Simulation summary

DFT (r2SCAN) gives ordered Ba$_{0.5}$Ca$_{0.5}$CO$_{3}$ (P6$_{3}$/m, No. 176) an average volume per atom of 14.3 Å³/atom. Experiment gives Ba0.5Ca0.5CO3 (P21) a volume of 13.45 Å³/atom (diffraction). DFT (LDA) gives ThAl$_{4}$C$_{4}$ (I4/m, No. 87) an average volume per atom of 12.1 Å³/atom. DFT (r2SCAN) gives Al$_{2}$IrO$_{6}$ (P4$_{2}$/mnm, No. 136) an average volume per atom of 9.5 Å³/atom. r2SCAN+U predicts that NiVF6 (P-1) has an average volume per atom of 12.1 Å³/atom. r2SCAN+rVV10 gives CsFeBr$_{4}$ (I4$_{1}$/a, No. 88) an average volume per atom of 38.0 Å³/atom. When CsFeBr4 (Pnma) is measured, the volume is 36.72 Å³/atom (299 K, diffraction). DFT (r2SCAN) predicts that MnZnAs (P4/nmm, No. 129) has an average volume per atom of 16.4 Å³/atom. DFT (r2SCAN) gives BaAlSiH (P-3m1) an average volume per atom of 21.4 Å³/atom. DFT (r2SCAN) gives Li$_{2}$BaF$_{4}$ (P6$_{3}$22, No. 182) an average volume per atom of 14.4 Å³/atom. DFT (r2SCAN) predicts that LiFe4S5 (P2/c) has an average volume per atom of 19.9 Å³/atom. DFT (r2SCAN) gives LiCaAsO$_{4}$ (I$\bar{4}$, No. 82) an average volume per atom of 12.2 Å³/atom. rVV10 gives ICl$_{7}$ (P1, No. 1) an average volume per atom of 29.1 Å³/atom. DFT (PBE) predicts that ScZrRu$_{2}$Ge$_{2}$ (P$\bar{6}$2m, No. 189) has an average volume per atom of 16.6 Å³/atom. DFT (r2SCAN) gives Th$_{2}$ONTe$_{2}$ (Immm, No. 71) an average volume per atom of 23.8 Å³/atom. DFT (PBE) gives antifluorite dirubidium oxide (Fm$\bar{3}$m, No. 225) an average volume per atom of 27.0 Å³/atom. As measured, it has a volume of 25.52 Å³/atom (diffraction). r2SCAN+rVV10 predicts that MnPdAs (P-62m) has an average volume per atom of 15.9 Å³/atom. DFT (r2SCAN) gives YUAs$_{2}$ (Fd$\bar{3}$m, No. 227) an average volume per atom of 25.2 Å³/atom. r2SCAN+rVV10 gives Cs$_{2}$NaAcI$_{6}$ (R$\bar{3}$, No. 148) an average volume per atom of 48.1 Å³/atom. DFT (r2SCAN) gives KLaTiO$_{4}$ (P2$_{1}$/m, No. 11) an average volume per atom of 20.6 Å³/atom. Experiment gives KLaTiO4 (P4/nmm) a volume of 14.20 Å³/atom (298 K, diffraction). DFT (r2SCAN) gives NaLi$_{2}$ScS$_{3}$ (P3m1, No. 156) an average volume per atom of 18.9 Å³/atom. r2SCAN+rVV10 gives Tl$_{2}$ZnBr$_{4}$ (Pnma, No. 62) an average volume per atom of 32.1 Å³/atom. DFT (r2SCAN) predicts that Li$_{8}$B$_{2}$O$_{7}$ (P2, No. 3) has an average volume per atom of 9.3 Å³/atom. DFT (PBE) predicts that K$_{2}$LiVSe$_{4}$ (Fddd, No. 70) has an average volume per atom of 29.9 Å³/atom. r2SCAN+rVV10 gives CsGa4As3S2 (P-4m2) an average volume per atom of 24.0 Å³/atom. DFT (r2SCAN) predicts that RbScF$_{4}$ (Cmc2$_{1}$, No. 36) has an average volume per atom of 17.4 Å³/atom. DFT (r2SCAN) predicts that LiZnBO3 (P-6) has an average volume per atom of 9.4 Å³/atom. DFT (r2SCAN) gives caesium telluride (Cs$_{2}$Te) (Pnma, No. 62) an average volume per atom of 53.2 Å³/atom. DFT (r2SCAN) predicts that nickel subsulphide (Ni$_{3}$S$_{2}$) (R$\bar{3}$c, No. 167) has an average volume per atom of 12.9 Å³/atom. When Ni3S2 (R32) is measured, the volume is 13.60 Å³/atom (diffraction). r2SCAN+rVV10 gives K$_{2}$Sc$_{2}$GeTe$_{5}$ (R3m, No. 160) an average volume per atom of 31.0 Å³/atom. DFT (r2SCAN) predicts that niobium mononitride (NbN) (I4/m, No. 87) has an average volume per atom of 13.1 Å³/atom. Experimentally, NbN (Fm-3m) has a volume of 10.50 Å³/atom (diffraction). DFT (r2SCAN) gives Mg$_{2}$Ga$_{2}$O$_{5}$ (C2/m, No. 12) an average volume per atom of 10.0 Å³/atom. DFT (r2SCAN) gives Sr₂IrNbO₆ (C2/m) an average volume per atom of 12.6 Å³/atom. DFT (PBE) gives LiMn$_{6}$Bi$_{6}$ (P$\bar{6}$2m, No. 189) an average volume per atom of 22.2 Å³/atom.